VO2(NO3) (P21/m) by r2SCAN+rVV10 → formation energy -1.35 eV per atom
Br6 Pb2 Pt1 (P21/c) by r2SCAN+rVV10 → formation energy -0.79 eV per atom
B1 La1 Pt4 (P6/mmm) by r2SCAN+rVV10 → formation energy -0.87 eV per atom
Li5 O4 Sc1 (P2/m) by r2SCAN → formation energy -2.46 eV per atom
Na4 O5 S1 (I-4) by r2SCAN → formation energy -1.69 eV per atom
N4 Ti1 Zn2 Zr1 (Pc) by HSE06+D3 → formation energy -0.99 eV per atom
As1 Te2 Zr2 (R-3m) by r2SCAN+rVV10 → formation energy -1.19 eV per atom
Ca1 O4 W1 (I41/a) by r2SCAN → formation energy -2.88 eV per atom; vs experiment: formation enthalpy = -1645.2 kJ/mol, or -2.8419 eV/atom (scheelite, 298.15 K)
Fe2 Si2 Zr1 (I4/mmm) by r2SCAN → formation energy -0.56 eV per atom
F7 Tl1 Y2 (Cmmm) by r2SCAN → formation energy -3.94 eV per atom
Mg2 Nd1 Ru1 (Cmcm) by r2SCAN → formation energy -0.13 eV per atom
GdO(OH) (P21/m) by r2SCAN → formation energy -2.78 eV per atom
Re2 Y1 (Fd-3m) by PBE → formation energy -0.18 eV per atom; vs experiment: Re2 Y1 (P63/mmc): formation enthalpy = -32.45 kcal/mol, or -0.4691 eV/atom (298 K)
Os2 Si2 Ti1 (I4/mmm) by r2SCAN → formation energy -0.48 eV per atom
Bi1 La3 (Pm-3m) by PBE → formation energy -0.52 eV per atom
Al4 Ca1 (I4/mmm) by PBE → formation energy -0.19 eV per atom
perovskite KTaO3 by r2SCAN+rVV10 → formation energy -2.98 eV per atom; vs experiment: formation enthalpy = -1408 kJ/mol (perovskite, powder, calorimetry)
ZrCu2As2 (P-3m1) by r2SCAN → formation energy -0.58 eV per atom
La1 Lu1 Mg2 (Fm-3m) by r2SCAN → formation energy -0.08 eV per atom
CaScAg2 (Fm-3m) by PBE → formation energy -0.24 eV per atom
Al2 Ca3 Si6 (P-3m1) by r2SCAN → formation energy -0.36 eV per atom
Cs2 F6 Zr1 (P-3m1) by r2SCAN → formation energy -3.69 eV per atom
Au3 Mg2 O6 Pa1 (C2/m) by r2SCAN → formation energy -2.12 eV per atom
Ra5Nb2O10 (C2) by r2SCAN → formation energy -2.96 eV per atom